{"formula": "rhombohedral Y3InO6", "sg": "R-3", "xc": "B3LYP", "computed widest gap near the Fermi level [eV]": 5.444, "computed gap between filled and empty levels [eV]": 5.444, "measured": "Y1.5In0.5O3 (alloy, Ia-3): band gap = 4.7 eV (film, UV-vis transmission)"}
{"formula": "cubic LiLaPtSn", "sg": "F-43m", "xc": "CAM-B3LYP", "computed widest gap near the Fermi level [eV]": 2.830, "computed gap between filled and empty levels [eV]": 2.830}
{"formula": "ZnAl2O4 spinel", "xc": "DFT (LDA)", "computed widest gap near the Fermi level [eV]": 4.039, "computed gap between filled and empty levels [eV]": 4.039}
{"formula": "rhombohedral Ba4IrO6", "sg": "R-3c", "case": "indium atom occupying an iridium lattice site (InIr), 1 out of 4", "xc": "DFT-PBEsol", "computed widest gap near the Fermi level [eV]": 1.616, "computed gap between filled and empty levels [eV]": 0.000}
{"formula": "rhombohedral CsRb2BiF6", "sg": "R3", "case": "neutral missing fluorine atom (VF) (site 2 of 2), 40-atom supercell", "xc": "hybrid DFT (HSE06)", "computed widest gap near the Fermi level [eV]": 3.250, "computed gap between filled and empty levels [eV]": 1.701, "net spin moment of the cell [μB]": 1, "largest spin moment on one atom [μB]": 0.172}
{"formula": "chalcopyrite MgSiAs2", "sg": "I-42d", "case": "chlorine atom occupying an arsenic lattice site (ClAs), dopant: Cl, 5%", "xc": "hybrid DFT (HSE06)", "computed widest gap near the Fermi level [eV]": 1.564, "computed gap between filled and empty levels [eV]": 1.564, "measured": "undoped MgSiAs2 (I-42d): optical gap = 1.83 eV (at an unstated temperature)"}
{"formula": "PtOF2", "case": "sheet", "xc": "N12-SX", "computed widest gap near the Fermi level [eV]": 2.599, "computed gap between filled and empty levels [eV]": 2.599}
{"formula": "SrYCuSe3", "sg": "Cmcm", "case": "Mn substituting for Cu, 1 in 6", "xc": "DD-RSH-CAM", "remark": "doubtful: the moment doesn't fit the electron count, so bands are partly filled on this k-mesh", "computed widest gap near the Fermi level [eV]": 1.935, "computed gap between filled and empty levels [eV]": 0.000, "net spin moment of the cell [μB]": 4.999, "largest spin moment on one atom [μB]": 4.537}
{"formula": "orthorhombic BaLa2O4", "sg": "Cmcm", "case": "phosphorus atom occupying an oxygen lattice site (PO) (next to 2 Ba and 2 La), dopant: P, 6.25%", "xc": "DFT-PBEsol", "computed widest gap near the Fermi level [eV]": 0.960, "computed gap between filled and empty levels [eV]": 0.141}
{"formula": "orthorhombic AgPS", "sg": "Pnma", "case": "selenium atom occupying a sulfur lattice site (SeS), 1 out of 8", "xc": "hybrid DFT (HSE06)", "computed widest gap near the Fermi level [eV]": 0.829, "computed gap between filled and empty levels [eV]": 0.829}
{"formula": "CaGeO3 perovskite", "sg": "Pnma", "case": "potassium atom occupying a calcium lattice site (KCa), dopant: K, 25%", "xc": "RS-DDH", "remark": "doubtful: the moment doesn't fit the electron count, so bands are partly filled on this k-mesh", "computed widest gap near the Fermi level [eV]": 2.531, "computed gap between filled and empty levels [eV]": 0.000, "net spin moment of the cell [μB]": 0.500, "largest spin moment on one atom [μB]": 0.062}
{"formula": "rhombohedral ZnIn2SiO6", "sg": "R-3", "case": "tin atom occupying a silicon lattice site (SnSi), 1 out of 4", "xc": "GW (G0W0 from HSE06)", "computed widest gap near the Fermi level [eV]": 3.489, "computed gap between filled and empty levels [eV]": 3.489}
{"formula": "GeP", "case": "Si substituting for P in a sheet, 1 in 24", "xc": "hybrid DFT (HSE06)", "remark": "doubtful: a missing or small moment may come from starting with too little spin, or none", "computed widest gap near the Fermi level [eV]": 1.407, "computed gap between filled and empty levels [eV]": 0.000}
{"formula": "orthorhombic Mg6CdZnO8", "sg": "Cmmm", "case": "neutral missing oxygen atom (VO) (next to 2 Cd, 2 Mg and 2 Zn), 32-atom supercell", "xc": "DD-r²SCANH", "computed widest gap near the Fermi level [eV]": 3.614, "computed gap between filled and empty levels [eV]": 3.614}
{"formula": "InGaPSb", "sg": "Cm", "case": "Al substituting for In (next to 1 P and 3 Sb), 1 in 9", "xc": "DFT (r2SCAN)", "computed widest gap near the Fermi level [eV]": 0.224, "computed gap between filled and empty levels [eV]": 0.224}
{"formula": "fergusonite LuTaO4", "sg": "C2/c", "xc": "hybrid DFT (HSE06)", "computed widest gap near the Fermi level [eV]": 5.743, "computed gap between filled and empty levels [eV]": 5.743}